Calculated properties

crystal; symmetry; case; functional; remark; result; experiment
Be5Mg2KP5; P63/mmc, No. 194; -; HSE06; -; computed least direct gap 1.70 eV; -
Mn4GaAlC2; P-6m2; (20-21) surface; r2SCAN; -; surface energy 1.65 J/m2; -
Rb2Sr2GeNb2O10; Ccce, No. 68; -; r2SCAN; -; energy of formation -2.74 eV/atom; -
ScZr2VN4; I4/mmm; compare: mixture; LDA; -; "volume in LDA 10.69 Å³ per atom; formation energy in LDA -1.936 eV per atom; largest moment on an atom in LDA 0.88 μB"; -
Ba6BiAlB6O18; R-3, No. 148; -; r2SCAN+rVV10; -; "density 5.36 g/cm³; energy above competing phases -15 meV/atom; cohesive energy 6.35 eV/atom"; -
CoTe3; P21/c, No. 14; -; r2SCAN+rVV10; -; "shear modulus 42 GPa; Young's modulus 103 GPa"; -
ZrSc2Te4; Cmmm, No. 65; -; r2SCAN+rVV10; -; energy of formation -1.28 eV/atom; -
HfBaN2; P4/nmm, No. 129; (001) face; RPBE; -; adsorption energy of C by RPBE 2.77 eV; -
B3AsO6; P212121; -; r2SCAN; -; "density 2.48 g/cm³; energy above competing phases 26 meV/atom; cohesive energy 6.05 eV/atom"; -
MnMgO4; P-1, No. 2; (110) face; r2SCAN; -; work function 6.47 eV; -
Re2Bi2O9; Pbcn, No. 60; -; r2SCAN; -; volume 13.2 Å³/atom; -
YOsIr; Imma; (301) surface; r2SCAN; -; surface energy 2.22 J/m2; -
MnCaSi; P4/nmm, No. 129; -; HSE06; -; computed least direct gap 0.44 eV; -
Cs3B4C32; P2/m, No. 10; -; r2SCAN; -; net moment 0.00 μB/atom; -
W3Tc7CoSi5; R3m; -; r2SCAN; -; "largest atomic moment 1.06 μB; magnetisation 0.02 T; size of the spin polarisation at Fermi level 16 %; lead of parallel spins over the best other order 20 meV per magnetic atom"; -
C15 Co2Ta; Fd-3m, No. 227; -; r2SCAN; -; volume 12.8 Å³/atom; volume 12.59 Å³/atom (diffraction)
Pd4Zn3Al; P4/mmm; -; r2SCAN; -; net moment 0.00 μB/atom; -
InLa3O6; P21/c, No. 14; -; r2SCAN; -; net moment 0.00 μB/atom; -
CaSrNCl; R3m, No. 160; -; r2SCAN+rVV10; -; net moment 0.00 μB/atom; -
Th2Y5Ce2NaN10; P3m1, No. 156; compare: mixture; LDA; -; "volume in LDA 14.96 Å³ per atom; formation energy in LDA -1.756 eV per atom; largest moment on an atom in LDA 0.07 μB"; -
NaSrPd6Si; F-43m; -; r2SCAN; -; bulk modulus 107 GPa; -
GaB4As5; I-4, No. 82; (100) face; r2SCAN; -; surface energy 1.26 J/m2; -
Os12CsSi10Sb2; P4/mmm, No. 123; -; r2SCAN; -; "mean surface energy of the equilibrium shape 0.61 J/m²; share of the equilibrium shape on its main form of face 76 %; flatness of the equilibrium shape 6.2; elongation of the equilibrium shape 1; sphericity of the equilibrium shape 0.56; formation energy of a 5 nm particle -0.153 eV per atom"; -
SnNb2C; P-3m1, No. 164; -; r2SCAN; -; energy of formation -0.38 eV/atom; -
SnSeS; Pnma, No. 62; Ag_i center; r2SCAN+rVV10; -; "volume that one added Ag atom takes up 20.4 Å³; change of the cell's net moment with one Ag atom added 0.00 μB"; -
Co2La4LiNaO12; P21/c, No. 14; -; r2SCAN; -; "density 6.33 g/cm³; energy above competing phases 25 meV/atom; cohesive energy 5.63 eV/atom"; -
Ni5Cu10C2; P3m1; -; r2SCAN; the magnetic order is undecided; "largest atomic moment 0.82 μB; magnetisation 0.19 T; size of the spin polarisation at Fermi level 38 %; lead of parallel spins over the best other order 0.0 meV per magnetic atom"; -
NiC2O4; P21/c, No. 14; -; r2SCAN+U; -; bulk modulus 69 GPa; -
BeZnHg2Te4; I-42m, No. 121; -; r2SCAN+rVV10; -; "density 6.91 g/cm³; energy above competing phases 27 meV/atom; cohesive energy 2.42 eV/atom"; -
ZrHf2ScN5; Cmcm, No. 63; -; r2SCAN; -; bulk modulus 231 GPa; -
Sm2OS2; P21/c, No. 14; -; GW (G₀W₀@r2SCAN); 4f levels left out; computed band gap 3.95 eV; -
SnPdSrSe2S2; P4/nbm, No. 125; elements: metals; r2SCAN; -; energy of the cheapest swap of two unlike atoms 1.68 eV; -